At the PET-OMAD-S (machine-learned potential) level, calcite-type indium borate in R-3c, #167 (-4.5% biaxial strain in the (10-10) plane) shows a volume of 10.0 Å³ per atom. In experiments on unstrained InBO3 (R-3c), the volume is 10.36 Å³/atom (296 K, diffraction).
At the PET-OMat-S (machine-learned potential) level, Nb2TaCo3 in Cm, #8 shows a lowest optical phonon at the zone centre (negative if imaginary) of 65.22 cm⁻¹.
According to HSE06@PBE, niobium pentoxide (Nb2O5) in Pmm2, #25 (+1.6% biaxial strain in the (010) plane) has a computed smallest direct gap of 3.942 eV. Experiment gives unstrained Nb2O5 (orthorhombic, Pbam) a band gap of 3.5 eV.
At the CHGNet 0.3.0+D3(BJ) (machine-learned potential) level, KLiBi2O6 in R32, #155 (-3% uniaxial strain along [1-100], other dimensions held) shows an energy relative to the unstrained cell of -2.970 meV/atom and a uniaxial stress, positive in tension of -3.345 GPa.
According to LDA, VReS3Se in P3m1, #156 (on the lattice of WReS3Se) has a density of states within about 0.2 eV of the Fermi level of 0.904 states/eV per atom, a spin polarisation near the Fermi level of -5.95 % and a largest spin moment on one atom of 0.362 μB.
According to SevenNet-0 (machine-learned potential), PdPtSe2 in P-3m1, #164 has a volume of 19.1 Å³ per atom.
At the PBE+D3(BJ) level, Nb2SSe3 in P3m1, #156 shows a density of 6.119 g/cm³, a mean distance to the nearest neighbour of 2.549 Å, a lattice constant a of 3.390 Å, a lattice constant c of 12.40 Å and a mean distance from the Nb site to its 6 nearest neighbours of 2.561 Å.
According to PBE, zinc metastannate (ZnSnO3) in C2/m, #12 has a shear modulus (Hill average) of 46.96 GPa, a Young's modulus (Hill average) of 124.5 GPa, a Poisson's ratio (Hill average) of 0.325, a longitudinal speed of sound in a polycrystal of 5.472 km/s and a transverse speed of sound in a polycrystal of 2.786 km/s.
According to r²SCAN, In2Ga2AlP5 in R3m, #160 (-3.6% biaxial strain in the (0001) plane) has a lattice constant a of 3.838 Å, a lattice constant c of 49.92 Å, a density of 4.308 g/cm³, a mean distance to the nearest neighbour of 2.383 Å, a shortest distance from Al to its first shell of neighbours of 2.356 Å and a longest distance from Al to its first shell of neighbours of 2.363 Å.
At the r²SCAN level, Ca4HfN4 in P-1, #2 (-1% biaxial strain in the (100) plane) shows a mean electron effective mass of 0.42 electron masses.
According to PBEsol, Sc2AlGaSiO8 in Cm (remark: doubtful) has a hole mass (harmonic mean over directions) of 2.256 m_e.
According to SevenNet-l3i5 (machine-learned potential), Ag2Mg2CO in R3m has a volume of 16.1 Å³ per atom.
According to SevenNet-0+D3(BJ) (machine-learned potential), HgCl in I4/mmm (+2% biaxial strain in the (100) plane, other dimensions held) has an energy relative to the unstrained cell of 3.904 meV/atom and a mean in-plane stress, positive in tension of 1.046 GPa.
At the r²SCAN+rVV10 level, W3NbS8 in P-6m2, #187 (-1.5% biaxial strain in the (0001) plane) (remark: doubtful) shows a density of states within about 0.4 eV of the Fermi level of 0.180 states/eV per atom.
According to PBEsol, titanium nitride (TiN) in P63/mmc, #194 has a density of states within about 0.2 eV of the Fermi level of 0.455 states/eV per atom.
At the PBEsol level, Cd5BeS3Se3 in P3m1, #156 shows an elastic Debye temperature of 213.7 K.
According to r²SCAN, NbWCP in Pmma, #51 has a density of 10.09 g/cm³, a mean distance to the nearest neighbour of 2.260 Å, a lattice constant a of 5.684 Å, a lattice constant b of 3.191 Å, a lattice constant c of 5.802 Å and a mean distance from the P site to its 6 nearest neighbours of 2.521 Å.
At the PBE+D3(BJ) level, Be3CS in P3m1, #156 shows a volume of 10.1 Å³ per atom.
According to PET-OMat-S (machine-learned potential), CoNiSi4 in P4/mmm has a volume of 12.9 Å³ per atom.
At the PBE level, vanadium nitride (VN) in F-43m, #216 shows a volume of 11.0 Å³ per atom. Experimentally, VN (Fm-3m) has a volume of 8.79 Å³/atom (diffraction).
At the LDA level, LiLa4CuO8 in Cmmm, #65 (+2.4% uniaxial strain along [100]) shows an energy relative to the unstrained cell of 3.755 meV/atom and a uniaxial stress, positive in tension of 4.138 GPa.
According to r²SCAN, Na2Sb4O11 in R-3c, #167 (+2% biaxial strain in the (10-10) plane, other dimensions held) has a mean distance to the nearest neighbour of 2.050 Å, a shortest distance from Sb to its first shell of neighbours of 1.983 Å and a longest distance from Sb to its first shell of neighbours of 2.068 Å.
At the PET-OMat-S (machine-learned potential) level, Ga3PAs2 in Cm, #8 (Cm order with 44% unlike pairs) shows a volume of 22.8 Å³ per atom.
At the r²SCAN level, AuCu3-type YIn3 in Pm-3m, #221 shows an elastic constant C44 of 29.14 GPa, a Poisson's ratio (Hill average) of 0.294, a longitudinal speed of sound in a polycrystal of 3.675 km/s, a transverse speed of sound in a polycrystal of 1.984 km/s and an elastic Debye temperature of 226.7 K.
At the PBE level, NaCa2LaTi4O12 in P-42m, #111 (+1.6% biaxial strain in the (100) plane) shows a volume of 11.9 Å³ per atom.
According to PBE+D3, AgLiCl2 in R-3m, #166 has a lowest optical phonon at the zone centre (negative if imaginary) of 72.16 cm⁻¹.
At the PBEsol level, Ti2CN in P4/mmm, #123 (at 8 GPa) shows a change in volume of -2.634 %.
According to PBEsol, ilmenite CdSnO3 in R-3 (+1.6% uniaxial strain along [0001]) has a volume of 13.2 Å³ per atom.
According to LDA, TiVW2N2 in C2221, #20 (-1% biaxial strain in the (001) plane) has a density of states within about 0.4 eV of the Fermi level of 0.422 states/eV per atom, an energy relative to the unstrained cell of 4.095 meV/atom and a mean in-plane stress, positive in tension of -6.195 GPa.
According to TPSS, TaNbC2 in P4/mmm (+1.5% uniaxial strain along [110]) has a volume of 11.3 Å³ per atom.
According to PBE, ZrSnTe4 in P3m1, #156 has a computed band gap of 0.00 eV.
At the rev-vdW-DF2 level, a sheet of HfZr2Se5Te (remark: doubtful) shows a density of states within about 0.2 eV of the Fermi level of 0.139 states/eV per atom.